First-principles data

Measurements on SrS (Fm-3m) find a = 6.02 Å (298 K) and a density of 3.7 g/cm³ (cubic, 288 K). DFT-PBEsol predicts that B1 SrS has a length of lattice vector a of 5.968 Å, a crystallographic density D<sub>x</sub> of 3.740 g/cm^3 and a mean nearest-neighbor separation of 2.984 Å.

When AgAlTe2 (I-42d) is measured, the volume is 29.31 Å³/atom (diffraction). DFT-PBE gives chalcopyrite AgAlTe<sub>2</sub> a V/N of 31.3 Å3/atom.